| compound | symmetry | system | theory | remark | average volume per atom [Å3/atom] | experiment |
|---|---|---|---|---|---|---|
| SnWO5 | I4mm | - | MACE-MPA-0 (machine-learned potential) | - | 19.4 | - |
| rock salt SSn | Fm-3m | - | DFT-PBEsol | - | 23.6 | volume 24.39 Å³/atom (diffraction) |
| monoclinic Al2GeO7Si | Cm | (001)-plane biaxial strain: -1.5% | PET-OMat-S (machine-learned potential) | - | 10.6 | - |
| trigonal AuBiTe2 | P3m1 | - | DFT-PBEsol | - | 35.5 | - |
| klockmannite CuSe | P63/mmc | (0001)-plane biaxial strain: -1.2% | DFT (LDA) | - | 18.5 | unstrained CuSe (P63/mmc): volume 19.31 Å³/atom (diffraction) |
| hexagonal F2KNSn2 | P-6m2 | P = 2 GPa | PET-OMat-S (machine-learned potential) | - | 17.5 | - |
| monoclinic InPd2Sr2 | C2/c | (100)-plane biaxial strain: +4.5% | DFT-r2SCAN | - | 27.0 | unstrained InPd2Sr2 (C2/c): volume 25.54 Å³/atom (diffraction) |
| monoclinic AlGaO3 | Cm | (001)-plane biaxial strain: -0.8% | PET-MAD-S 1.6 (machine-learned potential) | - | 9.8 | - |
| L10 NiFe | P4/mmm | -2.4% biaxial strain in the (001) plane | MACE-MPA-0 (machine-learned potential) | - | 11.1 | unstrained NiFe (P4/mmm): volume 11.49 Å³/atom (diffraction) |
| monoclinic BMo2PW2 | P21 | uniaxial strain ∥ [100]: +0.5% | PET-MAD-S 1.6 (machine-learned potential) | - | 14.1 | - |
| Au | - | - | DFT-r2SCAN | - | 17.5 | volume 16.96 Å³/atom (diffraction) |
| Ti2PdZn | P4/mmm | +1% biaxial strain in the (001) plane | MACE-MPA-0 (machine-learned potential) | - | 15.9 | - |
| demicheleite-(I) (BiSI) | Pnma | -4.5% uniaxial strain along [100] | PET-OMAD-S+D3(BJ) (machine-learned potential) | doubtful: it relaxed to a cell whose proportions differ from the given one's by over 8% | 26.6 | unstrained BiSI (Pnma): volume 29.62 Å³/atom (diffraction) |
| Zr2Ti2NbN5 | Immm | +1.5% biaxial strain in the (100) plane | vdW-DF-cx | - | 11.0 | - |
| orthorhombic CoMnNi2 | Pmmm | (010)-plane biaxial strain: +0.5% | DFT-PBEsol | - | 10.7 | - |
| monoclinic AlCdClS2 | P2/m | P = 3 GPa | SevenNet-l3i5 (machine-learned potential) | - | 21.9 | - |